Computed values

| Formula | Space group | System | Functional | Remark | Calculated energy band gap [eV] | measured |
|---|---|---|---|---|---|---|
| zinc-blende InP | F-43m | - | PW91 | - | 0.61 | band gap = 1.41 eV (direct) |
| scandium palladium antimonide ScPdSb | - | slab cut parallel to the (110) plane, ≈9-Å-thick layer with the outermost Sb substituted by Ta, indices in the ordered crystal's lattice basis | DFT-HSE06 | - | 0.00 | - |
| rock-salt InN | Fm-3m | (110) surface, 11.7 Å film | DFT-PBE | - | 0.00 | InN (phase not stated): band gap = 0.7 eV (298 K, low doping, approximate) |
| Si2CGe | P3m1 | (11-20) surface, 3.4 Å film | DFT-r2SCAN | - | 0.74 | - |
| 2H beta-GaSe | - | ultrathin sheet, 1 monolayer | DFT (LDA) | - | 1.88 | GaSe (P63/mmc): optical gap = 3.3 eV (nanostructure, 1 layer, cathodoluminescence) |
| intermetallic Pt2Ni3Cu | - | slab cut parallel to the (001) plane, ~12 Å slab cut parallel to the {101} planes of the tetragonal parent structure | DFT-PBEsol | doubtful | 0.00 | - |
| hexagonal ZnSe | - | - | DFT-r2SCAN | - | 1.92 | band gap = 2.87 eV (single crystal, 15 K, optical transmission) |
| beta-Ge3N4 | P63/m | (0001) surface, 4.7 Å film | DFT-HSE06 | - | 1.31 | - |
| trigonal Ge1 Si1 Ta1 | P3212 | - | optB88-vdW | - | 0.00 | Ge1 Si1 Ta1 (phase not stated): band gap = 0 eV (metallic, no gap) |
| rhombohedral ordered W0.5Mo0.5N | R3 | - | optB86b-vdW | - | 0.00 | - |
| rhombohedral aluminum oxide Al2O3(11-20) surface | R3m | 4.5 Å thin film | DFT (LDA) | - | 2.84 | bulk Al2O3 (α (sapphire), R-3c): band gap = 8.8 eV |
| cubic SnTe(001) surface | - | 12.5 Å thin film | DFT-PBEsol | - | 0.38 | bulk SnTe (NaCl type, Fm-3m): band gap = 0.3 eV |
| orthorhombic ordered Hf0.6Zr0.4C(010) surface | Immm | 9.3 Å thin film | DFT-PBEsol | - | 0.00 | - |
| monoclinic Br1 Cd1 S2 Sb1(010) surface | C2/m | 5.9 Å thin film | r2SCAN+D3(BJ) | - | 1.33 | - |
| chalcopyrite CdSnP2(110) surface | - | 6.3 Å thin film | optB88-vdW | - | 0.57 | bulk CdSnP2 (chalcopyrite, I-42d): band gap = 1.17 eV (298 K, direct) |
| β-Ga2O3(100) surface | C2/m | 11.9 Å thin film | DFT-PBEsol | - | 2.21 | bulk Ga2O3 (β, C2/m): optical gap = 4.7 eV (single crystal, (100) face, UV transmission) |